Calculated properties

GFN1-xTB (tight binding) predicts that WMoS₄ (Pmma) (at 2 GPa) has a calculated energy gap of 1.48 eV. When WMoS4 (alloy, P63/mmc) at ambient pressure is measured, the band gap is 1.4 eV (photoluminescence at ambient conditions).
DFT (PBEsol) predicts that ZnO (R3m) has a calculated energy gap of 0.64 eV. In experiments on ZnO (wurtzite, P63mc), the band gap is 3.2 eV.
GW (G0W0 from LDA) predicts that wurtzite lithium chloride (+1.6% uniaxial strain along [0001]) has a calculated energy gap of 8.84 eV. In experiments on unstrained LiCl (NaCl structure, Fm-3m), the band gap is 9.3 eV.
LDA (VWN) gives TaNbP₂ (Pmm2) a calculated energy gap of 0.00 eV.
vdW-DF-cx gives Co₂Ni (Cm) (+2% uniaxial strain along [001]) a calculated energy gap of 0.00 eV.
DFT (PBE) gives HfVO₄ (P2₁/c) (+1.6% uniaxial strain along [010]) a calculated energy gap of 0.00 eV.
BLYP gives Ti₂PtNiSi₂ (Pmn2₁) (+0.75% biaxial strain in the (010) plane) a calculated energy gap of 0.00 eV.
HSEsol gives Li₃SrAlTe₄ (P-43m) (-2% biaxial strain in the (001) plane) a calculated energy gap of 2.15 eV.